{"compound": "TaAu", "space_group": "P4/mmm", "system": "on the lattice of TaPt", "method": "HSE06 hybrid DFT", "theoretical electronic band gap [eV]": 0.00}
{"compound": "ordered In0.75Ga0.25P0.5As0.5", "space_group": "Amm2, No. 38", "system": "+3.38% shear deformation between [100] and [010]", "method": "TPSS", "remark": "doubtful: the gap is so narrow that the bands may be crossed or inverted", "theoretical electronic band gap [eV]": 0.12}
{"compound": "CuSn4", "space_group": "Ccce", "system": "+2% uniaxial strain along [010], other dimensions held", "method": "HISS", "theoretical electronic band gap [eV]": 0.00}
{"compound": "OsSbS", "space_group": "P21/c, No. 14", "system": "using the FeSbS cell parameters", "method": "DFT (PBEsol)", "theoretical electronic band gap [eV]": 1.42, "experimental value": "unstrained OsSbS (P21/c): band gap = 1.2 eV (powder, 300 K, handbook value)"}